tetragonal CuMnAs (biaxially strained by -3% in the (001) plane) was studied in MACE-MPA-0 (machine-learned potential), where its volume equals 14.2 Å³/atom.

Within MACE-MPA-0 (machine-learned potential), MgHg2ZnO4 in Pmmm is found to have a volume of 13.0 Å³/atom.

Within PBEsol, Cs3Bi2 in C2/c is found to have a volume of 49.6 Å³/atom. When it is measured, the volume is 50.91 Å³/atom (293 K, diffraction).

Mg5HgO6 in C2/m was studied in MACE-MPA-0 (machine-learned potential), where its volume equals 10.6 Å³/atom.

Within PBEsol+D3(BJ), zinc-blende SnC in F-43m is found to have a volume of 15.6 Å³/atom.

Within PBEsol, BiSbO4 in P-1 (P = 5 GPa) is found to have a volume of 12.9 Å³/atom. As measured, BiSbO4 (C2/c) at ambient pressure has a volume of 12.86 Å³/atom (293 K, diffraction).

Within SevenNet-0 (machine-learned potential), InAlO3 in R32 is found to have a volume of 10.9 Å³/atom.

ZrTi3O8 in P2/m was studied in rigid-ion Morse (force field), where its volume equals 11.0 Å³/atom.

SrLa2Cu2O6 in I4/mmm was studied in PBE+D3, where its volume equals 13.4 Å³/atom.

pyrophanite (MnTiO3) in R-3 was studied in PBEsol, where its volume equals 10.6 Å³/atom. Measurements on MnTiO3 (R-3) find a volume of 10.89 Å³/atom (diffraction).

Within Tersoff (force field), GeSi3 in R3m (biaxially strained by -1% in the (0001) plane) is found to have a volume of 20.3 Å³/atom.

Within r2SCAN+rVV10, NbSn3O8 in R-3m (P = 2.5 GPa) is found to have a volume of 10.7 Å³/atom.